DFT results

At the HSEsol level, CsCl-type CoFe (+1.5% equibiaxial strain in (110)) shows a N(E) within ~0.2 eV of EF of 0.155 states/eV per atom, an electron spin polarization in an energy window around EF of 51.00 % and a maximum site-projected spin moment of 3.294 Bohr magnetons. In the lab, unstrained Fe0.5Co0.5 (B2, Pm-3m) shows an ordered moment of 3 μB (for Fe, ordered alloy, approximate value, polarised neutron diffraction).
According to PBEsol+U, F6 Ni1 Pb2 (space group P-3m1) (remark: doubtful) has an effective mass of electrons of 0.84 m_e.
According to GGA-PBEsol, T′-La438 has a cell volume per atom of 13.2 Å³/atom. Experiment gives it a volume of 13.72 Å³/atom (diffraction).
At the CHGNet 0.3.0+D3(BJ) (machine-learned potential) level, laitakarite (Bi4Se3) (space group R-3m) (+2% equibiaxial strain in (10-10)) shows an energy relative to the unstrained structure of -1.778 meV/atom and a mean in-plane stress (negative in compression) of -0.734 GPa.